{"formula": "triclinic ScBiO₃", "sg": "P1̄, #2", "xc": "PBEsol", "electron effective mass m* [m_0]": 2.03}
{"formula": "orthorhombic La₂MoO₆", "sg": "Ccce, #68", "xc": "PET-OMat-S (machine-learned potential)", "atomic volume [Å3/atom]": 15.3, "experimental value": "La2MoO6 (I-42m): volume 14.85 Å³/atom (diffraction)"}
{"formula": "MnNi3Pt", "sg": "I4mm", "xc": "r²SCAN", "remark": "not the ground state; doubtful", "ΔHf [eV per atom]": -0.13}
{"formula": "MgHg2Be2Te5", "sg": "R3m", "case": "at 2 GPa", "xc": "r²SCAN", "orientationally averaged effective hole mass (harmonic average) [m_0]": 0.314}